Calculated properties

TaMnGaC [P63mc] / r2SCAN / Ga 4p electron count per atom (filled states): 2.3 / mean energy of the filled gallium 4p states measured from the Fermi level: -3.47 eV / C 2p electron count per atom (filled states): 3.4 / mean energy of the filled carbon 2p states measured from the Fermi level: -4.97 eV
YbOs2Al10 [Cmcm, #63] / r2SCAN / volume per atom: 16.1 Å^3/atom [experiment: volume 16.24 Å³/atom (293 K, diffraction)]
ordered Ba0.5Ca0.5AuZn [P-3m1, #164] / r2SCAN / second-order elastic constant C11: 84.4 GPa / second-order elastic constant C12: 57.8 GPa / second-order elastic constant C13: 39.7 GPa / second-order elastic constant C33: 47.7 GPa / second-order elastic constant C44: 11.6 GPa / second-order elastic constant C14: 1.2 GPa
K2Er4Cu4S9 [C2/m, #12] / r2SCAN / electron band mass: 0.68 m0